TiSSe (P-3m1), on the lattice of HfSSe by r2SCAN+D3(BJ) (remark: doubtful: the gap is so narrow that the bands may be crossed or inverted) => calculated Eg 0.05 eV
KFeF3 (P4/mmm), at 1.5 GPa by DFT (r2SCAN) (remark: doubtful) => density of states within about 0.4 eV of the Fermi energy 0.673 states/eV per atom
In5Sn (R32, No. 155), (0001)-plane biaxial strain: +2% by DFT (PBEsol) => calculated Eg 0.00 eV
InGa2As2Sb (Imm2, No. 44), (001)-plane biaxial strain: -2% by PET-OMat-S (machine-learned potential) (remark: without LO-TO splitting) => maximum zone-center phonon frequency (no LO-TO splitting) 247 1/cm
WSSe (P-3m1, No. 164), (0001)-plane biaxial strain: -1.2% by PBE+D3(BJ) => calculated Eg 0.75 eV [measured: WSSe (P3m1): optical gap 1.84 eV (film, 1 layer, photoluminescence band centre)]
ordered W0.25Mo0.75S2 (Pm, No. 6) by DFT (LDA) => density of states within about 0.4 eV of the Fermi energy 0.315 states/eV per atom
ordered Sc0.25Al0.75N (Pm-3m, No. 221), at a pressure of 4 GPa by PW91 => minimum optical phonon frequency ω_min at the Γ point (imaginary modes negative) 254.1 1/cm, average high-frequency dielectric constant 6.525, n∞ (orientational average) 2.554, extraordinary minus ordinary refractive index 0.000
Al4HfZrC5 (R3m), +1.5% uniaxial strain along [11-20] by MACE-MPA-0 (machine-learned potential) => ΔE vs. the undeformed cell 2.372 meV/atom, uniaxial stress (tension positive) 4.116 GPa
TiMoN (P21/c, No. 14) by DFT (PBE) => density of states within about 0.4 eV of the Fermi energy 0.657 states/eV per atom, polycrystalline shear modulus in the Voigt-Reuss-Hill approximation 89.24 GPa, Hill-averaged Young's modulus 233.6 GPa, max. Γ phonon freq. (computed cell) 635.5 1/cm, Poisson's ratio νH in the Hill approximation 0.309, longitudinal sound velocity vl (polycrystalline) 6.718 km s⁻¹
YAlO3 (I4/mcm, No. 140) by vdW-DF-cx => calculated smallest valence-to-conduction band gap at the same k-point 3.655 eV
VTa2NbN4 (P3m1, No. 156), at a pressure of 4.5 GPa by DFT (r2SCAN) => volume strain εV -1.764 %
LaBiFe2O6 (R3, No. 146) by revTPSS (remark: doubtful: it includes the strain energy of another functional's geometry) => formation energy from the elements -1.85 eV atom⁻¹
Ta4WHf2C7 (Cm, No. 8) by DFT (r2SCAN) => average of the 6 shortest interatomic distances from the Hf site 2.278 Å
GaTe, two-dimensional (2D) nanosheet by DFT (r2SCAN) => minimum optical phonon frequency ω_min at the Γ point (imaginary modes negative) 46.59 1/cm
Al4NPAs2 (Cm) by DFT (PBEsol) => volume per atom 18.5 Å3/atom
ε1-Cu3Ge (Pmmn) by DFT (PBE) => volume per atom 12.9 Å3/atom
B2NP (R3m, No. 160) by DFT (r2SCAN) => reciprocal of the direction-averaged inverse hole effective mass 0.289 mₑ
GaBAsSb (R3m) by rev-vdW-DF2 => formation energy from the elements 0.21 eV atom⁻¹
GeTe (P63/mmc, No. 194) by DFT (PBEsol) (remark: doubtful) => density of states within about 0.2 eV of the Fermi energy 0.121 states/eV per atom
chalcopyrite AgGaS2 (I-42d) by DFT (r2SCAN) => melting point 1297 K [measured: melting point 1253 K]
AuNi3 (R-3m) by PET-OMat-S (machine-learned potential) => incompressibility 179 GPa
Ni2AuSn (Cmcm, No. 63) by PET-MAD-S 1.6 (machine-learned potential) => volume per atom 14.5 Å3/atom
In2GaAlO6 (R3) by DFT (PBE) => unit-cell edge length a 5.257 Å, cell parameter along the c axis 13.78 Å, D_calc 6.379 g/cm^3, avg. NN distance rNN 1.974 Å
Pb2F2ClBr (P4mm), -1.5% uniaxial strain along [100] by DFT (r2SCAN) => average electron effective mass 0.46 mₑ
Ge3TiO8 (P-43m, No. 215) by MACE-MPA-0 (machine-learned potential) => formation energy from the elements -1.69 eV atom⁻¹
dwornikite (H2NiSO5), uniaxial strain ε = +1% along [001] by DFT (PBE) => longest S bond length in the first coordination shell 1.508 Å, average transverse strain -0.267 %
ordered Hf0.5Ti0.5O2 (I-4m2, No. 119), uniaxial strain ε = +2% along [001] by DFT (PBEsol) (remark: without LO-TO splitting) => maximum zone-center phonon frequency (no LO-TO splitting) 689 1/cm
Ag5NiSn2 (Pmmn, No. 59), (100)-plane biaxial strain: +1.6% by DFT (PBEsol) => longest Ag bond length in the first coordination shell 3.164 Å, strain component in the direction normal to (100) -1.728 %
ordered Zr0.5Ti0.5S2 (P-4m2, No. 115) by PET-MAD-S 1.6 (machine-learned potential) => volume per atom 20.0 Å3/atom
ScTaC2 (R-3m, No. 166), (0001)-plane biaxial strain: -0.8% by DFT (r2SCAN) => volume per atom 11.6 Å3/atom
TaV2MoSe6 (R3, No. 146), (0001)-plane biaxial strain: +1.5% by DFT (PBE) (remark: doubtful) => density of states within about 0.2 eV of the Fermi energy 0.467 states/eV per atom, maximum site-projected spin moment 1.936 Bohr magnetons, ΔE vs. the undeformed cell 1.889 meV/atom, mean in-plane stress (negative in compression) 1.040 GPa
ZrNiSi2 (Pmn21), -1.5% biaxial strain in the (010) plane by DFT (PBEsol) => unit-cell edge length a 3.787 Å, lattice parameter b 5.732 Å, cell parameter along the c axis 5.102 Å, D_calc 6.179 g/cm^3, avg. NN distance rNN 2.428 Å, shortest Ni–neighbor distance in the first coordination shell 2.337 Å